First-principles data

With r2SCAN, we obtain for Y₂Fe₃Al in R-3m a computed band gap of 0.00 eV.
Calculations on C3H8NNaO6S in P21/c with r2SCAN+rVV10 yield an average net Bader charge per Na atom of 0.91 e, an average net Bader charge per C atom of 0.64 e, an average net Bader charge per O atom of -1.35 e, an average net Bader charge per N atom of -1.18 e, an average net Bader charge per H atom of 0.39 e and an average net Bader charge per S atom of 3.38 e.
With r2SCAN, we obtain for beta-zirconium monosilicide an optical reflectivity R at 450 nm of 45 %, an optical reflectivity R at 550 nm of 46 %, an optical reflectivity R at 633 nm of 50 % and an optical reflectivity R at 650 nm of 51 %.
Calculations on VRh₈Ga₂ in C2/m with r2SCAN yield a number of electrons in occupied 3d states per V atom of 3.7, an occupied V 3d band center relative to the Fermi level of -2.40 eV, a number of electrons in occupied 4d states per Rh atom of 8.2, an occupied Rh 4d band center relative to the Fermi level of -2.93 eV, a number of electrons in occupied 4s states per Ga atom of 1.1 and an occupied Ga 4s band center relative to the Fermi level of -7.40 eV.
Calculations on La₅Cu₂Ge in I4/mcm with r2SCAN yield an average net Bader charge per La atom of 0.93 e, an average net Bader charge per Cu atom of -1.37 e and an average net Bader charge per Ge atom of -1.93 e.
Calculations on In₅Sn in R32 with r2SCAN yield an average net Bader charge per In atom of 0.03 e and an average net Bader charge per Sn atom of -0.17 e.
With r2SCAN, we obtain for CaLaMg₂In₂ in P-3m1 a ρλ along the worst axis of 27.1 ×10⁻¹⁶ Ω m².
Calculations on Na₂TlMnO₄ in P2/m with r2SCAN+U yield a hole effective mass along the b axis of 0.74 m₀.
With r2SCAN+rVV10, we obtain for Sr₄PS₂ in Cmcm a 11 component of the elastic stiffness tensor in Voigt notation of 92.9 GPa, a 12 component of the elastic stiffness tensor in Voigt notation of 28.3 GPa, a 13 component of the elastic stiffness tensor in Voigt notation of 21.0 GPa, a 22 component of the elastic stiffness tensor in Voigt notation of 70.2 GPa, a 23 component of the elastic stiffness tensor in Voigt notation of 27.2 GPa and a 33 component of the elastic stiffness tensor in Voigt notation of 74.0 GPa.
Calculations on Y2NpN4 in Pbam with r2SCAN yield a K_0 of 174 GPa.
With r2SCAN, we obtain for Li2CaPbCl6 in R3 a mean atomic volume of 24.1 Å^3/atom.
Calculations on SrPd₆Ga₁₂ in R-3m with r2SCAN yield a free-carrier plasma energy without interband screening of 2.70 eV, a lowest plasmon frequency of 14.36 eV, a LSPR quality factor −ε′/ε″ (λ = 633 nm) of 0.22, an absorptance averaged over the solar spectrum in the opaque limit of 35 %, a visible light transmission (VLT) through a 10 nm film of 15 % and an energy width ΔE of the hyperbolic window of 0.00 eV.
Calculations on La5RuGe2 in Pbam with r2SCAN (remark: metallic, and in good metals electrons carry most of the heat) yield a K/G of 2.16, a longitudinal wave velocity of 3.56 km/s, a transverse sound velocity of 1.91 km/s, a mean sound velocity v_m of 2.13 km/s, a θ_Debye of 206 K and a minimum lattice thermal conductivity of 0.44 W/m-K.
With r2SCAN, we obtain for Pt4GeSi in P4/mmm a formation energy of -0.60 eV per atom.
With r2SCAN, we obtain for CaYRhPd in P4mm an ε_2^inter(0.5 eV) of 120, an ε_2^inter(0.75 eV) of 84, an ε_2^inter(1 eV) of 39, an ε_2^inter(1.25 eV) of 24, an ε_2^inter(1.5 eV) of 17 and an ε_2^inter(2 eV) of 9.7.
Calculations on La₂MgRh₃P₄ in P-4m2 with r2SCAN yield a formation energy of -1.19 eV per atom.
Calculations on Ac₂GeMoO₈ in I-4 with r2SCAN yield an energy separation between the two highest valence bands of 0.00 eV.
With r2SCAN, we obtain for Rb₃PbF₇ in Cm an effective mass m_n* for electrons 14° away from [101] of 1.2 m₀, an effective electron mass in the b direction of 1.2 m₀ and an effective mass m_n* for electrons 6° away from [10−1] of 1.3 m₀.
With r2SCAN, we obtain for BaSr2Ca in Fm-3m an average Bader volume per Ba atom of 49.1 Å3, an average Bader volume per Sr atom of 43.0 Å3 and an average Bader volume per Ca atom of 80.2 Å3.
Calculations on the 99Ru Mössbauer effect in Ba₃CaRuO₆ in R-3c with r2SCAN yield a ruthenium isomer shift referenced to metallic ruthenium of -0.27 mm/s, a Ru quadrupole interaction eQV_zz of -1.70 mm/s, a principal EFG component V_zz at the Ru site of -21.9 ×10²¹ V/m² and an asymmetry parameter of the electric field gradient at Ru of 0.00.
Calculations on Ho2Zn(SO4)2(TeO3)2 in P-1 with r2SCAN shifted to the HSE06 gap (remark: 4f levels left out) yield a direct absorption onset at α = 1 μm⁻¹ of 5.96 eV, a computed excess of the optical onset over the energy gap of 0.13 eV, a direct absorption onset at α = 10 μm⁻¹ of 5.98 eV, an α_direct at λ = 589 nm of 0.00 per μm and an ideal solar cell efficiency for a 0.5 μm thick absorber with direct absorption only of 0.0 %.
With r2SCAN, we obtain for ScGeNbO₆ in P4₂nm a number of electrons in occupied 4d states per Nb atom of 2.5, a VBM-referenced center of mass of the occupied Nb 4d partial DOS of -4.05 eV, a number of electrons in occupied 2p states per O atom of 4.9 and a VBM-referenced center of mass of the occupied O 2p partial DOS of -2.74 eV.
Calculations on Rb3TlO3 in P21/c with r2SCAN yield a K_0 of 34 GPa.
With r2SCAN, we obtain for Ba₄PdRe₂O₁₂ in C2/m a hole mass 5° off the a-axis of 2.6 m₀, a hole effective mass along the b axis of 6.9 m₀ and a hole effective mass at 5° from the normal to the ab plane of 16 m₀.
With r2SCAN+rVV10, we obtain for Na₂LiInSb₂ in Ibam a computed band gap of 0.19 eV.
With r2SCAN, we obtain for Hf4ZnC2As in P-6m2 a Hf 5d PDOS at E_F (states/eV/Hf atom) of 0.72, a Zn 3d PDOS at E_F (states/eV/Zn atom) of 0.026, a C 2p PDOS at E_F (states/eV/C atom) of 0.12, an As 4s PDOS at E_F (states/eV/As atom) of 0.010 and an As 4p PDOS at E_F (states/eV/As atom) of 0.34.
Calculations on CuHf₄S₈ in F-43m with r2SCAN yield a 11 component of the elastic stiffness tensor in Voigt notation of 106 GPa, a 12 component of the elastic stiffness tensor in Voigt notation of 52.4 GPa and a 44 component of the elastic stiffness tensor in Voigt notation of 42.2 GPa.
Calculations on C₆H₃₈B₂MgN₁₈ in R-3 with r2SCAN+rVV10 yield a principal EFG component V_zz at the Mg site of -0.111 ×10²¹ V/m², an asymmetry parameter of the electric field gradient at Mg of 0.00, an abs(C_Q) for Mg of 0.535 MHz, a highest ν_NQR(Mg) of 0.160 MHz, a principal EFG component V_zz at the B site of -0.29 ×10²¹ V/m² and an asymmetry parameter of the electric field gradient at B of 0.00.
With r2SCAN+rVV10, we obtain for YTe₂ in P4/nmm an Y 4d PDOS at E_F (states/eV/Y atom) of 0.096, a Te 5s PDOS at E_F (states/eV/Te atom) of 0.011 and a Te 5p PDOS at E_F (states/eV/Te atom) of 0.17.
Measurements on KSnSb (P63mc) find an optical gap of 0.54 eV (from a Tauc plot for an indirect gap, at an unstated temperature, by diffuse reflectance). With HSE06, we obtain for KSnSb in P6₃mc a computed band gap of 0.78 eV.
Calculations on YRu₃Si₂ in P6/mmm with r2SCAN yield a 11 component of the elastic stiffness tensor in Voigt notation of 289 GPa, a 12 component of the elastic stiffness tensor in Voigt notation of 121 GPa, a 13 component of the elastic stiffness tensor in Voigt notation of 157 GPa, a 33 component of the elastic stiffness tensor in Voigt notation of 315 GPa and a 44 component of the elastic stiffness tensor in Voigt notation of 108 GPa.
With r2SCAN+rVV10, we obtain for Hg2CdSe2S in Cmc21 a number of electrons in occupied 5d states per Hg atom of 10, a VBM-referenced center of mass of the occupied Hg 5d partial DOS of -6.46 eV, a number of electrons in occupied 4d states per Cd atom of 10, a VBM-referenced center of mass of the occupied Cd 4d partial DOS of -8.13 eV, a number of electrons in occupied 4p states per Se atom of 5.0 and a VBM-referenced center of mass of the occupied Se 4p partial DOS of -2.30 eV.